black P by HSE06+D3(BJ) (remark: without LO-TO splitting) → highest Γ-point phonon frequency 494 cm^-1; vs observed: highest zone-centre phonon 467 cm⁻¹ (orthorhombic A17 black phosphorus, Raman)